{"formula": "10H-ZnS", "sg": "P63mc", "case": "-0.8% biaxial strain in the (0001) plane", "xc": "r2SCAN meta-GGA", "cell volume per atom [A^3/atom]": 19, "experiment": "unstrained ZnS (10-layer polytype, P63mc): volume 19.76 Å³/atom (diffraction)"}
{"formula": "LaZrNO₂", "sg": "Pmma", "xc": "SevenNet-l3i5 (machine-learned potential)", "cell volume per atom [A^3/atom]": 15}
{"formula": "Ni₃Cu₃Sn₂", "sg": "Pmm2", "xc": "r2SCAN meta-GGA", "cell volume per atom [A^3/atom]": 13}
{"formula": "MnFePt₆", "sg": "P4/mmm", "xc": "DFT (PBEsol)", "cell volume per atom [A^3/atom]": 14}
{"formula": "marcasite-type ruthenium diantimonide", "xc": "r2SCAN meta-GGA", "cell volume per atom [A^3/atom]": 21, "experiment": "volume 21.05 Å³/atom (diffraction)"}
{"formula": "WTiO₄", "sg": "Pmn2₁", "case": "under an applied pressure of 2 GPa", "xc": "r2SCAN meta-GGA", "cell volume per atom [A^3/atom]": 11}
{"formula": "MoSSe", "sg": "P-6m2", "case": "(0001)-plane biaxial strain: -0.8%", "xc": "GFN1-xTB (tight binding)", "remark": "doubtful: it relaxed to a cell whose proportions differ from the given one's by over 8%", "cell volume per atom [A^3/atom]": 19}
{"formula": "CrTeO6", "sg": "P4mm", "xc": "r2SCAN+rVV10", "cell volume per atom [A^3/atom]": 13}
{"formula": "ScTiN₂", "sg": "P3m1", "xc": "DFT (PBEsol)", "cell volume per atom [A^3/atom]": 10}
{"formula": "NaBaZrBiO6", "sg": "P4/nmm", "xc": "r2SCAN meta-GGA", "cell volume per atom [A^3/atom]": 14}
{"formula": "HfTaSe₄", "sg": "P2/m", "case": "(100)-plane biaxial strain: -1.2%", "xc": "PBE+D3(BJ)", "cell volume per atom [A^3/atom]": 22}
{"formula": "magnesium germanium nitride", "sg": "P3m1", "xc": "DFT-LDA", "cell volume per atom [A^3/atom]": 12}
{"formula": "4H diamond (carbon)", "sg": "P6₃/mmc", "xc": "PET-MAD-S 1.6 (machine-learned potential)", "cell volume per atom [A^3/atom]": 6, "experiment": "C (Fd-3m): volume 5.67 Å³/atom (323 K, diffraction)"}
{"formula": "Ni₂CuSn", "sg": "F-43m", "case": "under an applied pressure of 6 GPa", "xc": "r2SCAN meta-GGA", "cell volume per atom [A^3/atom]": 13, "experiment": "Ni2CuSn (Fm-3m) at ambient pressure: volume 13.05 Å³/atom (diffraction)"}
{"formula": "Ni2GeSi", "sg": "Pmc21", "case": "-3% uniaxial strain along [100]", "xc": "DFT (PBEsol)", "cell volume per atom [A^3/atom]": 12}
{"formula": "CdZn₂S₃", "sg": "Imm2", "case": "(100)-plane biaxial strain: +0.5%", "xc": "Stillinger-Weber (force field)", "cell volume per atom [A^3/atom]": 21}
{"formula": "ordered Sn₀.₂Si₀.₈C", "sg": "R3m", "xc": "GFN1-xTB (tight binding)", "cell volume per atom [A^3/atom]": 12}
{"formula": "InGaAlSb₃", "sg": "P3m1", "xc": "DFT (PBEsol)", "cell volume per atom [A^3/atom]": 31}
{"formula": "SnMoS₄", "sg": "P-6m2", "xc": "PBE+D3(BJ)", "cell volume per atom [A^3/atom]": 19}
{"formula": "ordered PdGe₀.₂₅Si₀.₇₅", "sg": "P2₁", "xc": "optB88-vdW", "cell volume per atom [A^3/atom]": 16}
{"formula": "NbW₃S₈", "sg": "Pmm2", "xc": "GFN1-xTB (tight binding)", "cell volume per atom [A^3/atom]": 17}
{"formula": "wurtzite indium phosphide", "case": "(0001)-plane biaxial strain: +2%", "xc": "PBE+D3(BJ)", "cell volume per atom [A^3/atom]": 27, "experiment": "unstrained InP (F-43m): volume 25.03 Å³/atom (diffraction)"}
{"formula": "Al₄TeSeO₂", "sg": "Fmm2", "xc": "DFT (PBEsol)", "cell volume per atom [A^3/atom]": 22}
{"formula": "BaSrHfSnO₆", "sg": "P4₂/mmc", "xc": "DFT (PBEsol)", "cell volume per atom [A^3/atom]": 14}
{"formula": "rutile germanium dioxide", "sg": "P4₂/mnm", "case": "uniaxial strain ∥ [001]: +1%", "xc": "DFT (PBE)", "cell volume per atom [A^3/atom]": 10, "experiment": "unstrained GeO2 (P42/mnm): volume 9.22 Å³/atom (diffraction)"}
{"formula": "Nb2AsP", "sg": "Imm2", "case": "-1.5% biaxial strain in the (001) plane", "xc": "DFT (PBE)", "cell volume per atom [A^3/atom]": 17}
{"formula": "Y₃Sc₂InN₆", "sg": "P3m1", "xc": "r2SCAN meta-GGA", "cell volume per atom [A^3/atom]": 13}
{"formula": "SnSi₂O₆", "sg": "C2", "case": "(001)-plane biaxial strain: -1.6%", "xc": "revTPSS", "cell volume per atom [A^3/atom]": 14}
{"formula": "Ag₂CuSn", "sg": "Pmm2", "xc": "SevenNet-0 (machine-learned potential)", "cell volume per atom [A^3/atom]": 18}
{"formula": "Ca2FeTeO6", "sg": "Fm-3m", "xc": "SevenNet-l3i5 (machine-learned potential)", "cell volume per atom [A^3/atom]": 13}
{"formula": "Pt2Sn3", "sg": "P63/mmc", "xc": "DFT (PBE)", "cell volume per atom [A^3/atom]": 22, "experiment": "volume 21.08 Å³/atom (diffraction)"}
{"formula": "titanium", "sg": "Im-3m", "case": "under an applied pressure of 1.5 GPa", "xc": "DFT (PBE)", "cell volume per atom [A^3/atom]": 17, "experiment": "Ti (Im-3m) at ambient pressure: volume 17.68 Å³/atom (298 K, diffraction)"}